1. InBP2 [P-4m2]: DFT (PBEsol) K_0 101 GPa
2. TiO2 [#137]: DFT (PBE) volume per atom 10.2 Å^3/atom; vs observed: TiO2 (P42/mnm): volume 10.38 Å³/atom (diffraction)
3. wurtzite CdTe [#186], relaxed from Cmc2_1: r2SCAN meta-GGA volume per atom 35.3 Å^3/atom; vs observed: CdTe (F-43m): volume 34.01 Å³/atom (diffraction)
4. CoMo [#221]: DFT (PBE) ρ 9.517 g cm⁻³, mean nearest-neighbour distance 2.599 Å, cell length a 3.001 Å, average nearest-neighbor distance at the 8-coordinate Mo site 2.599 Å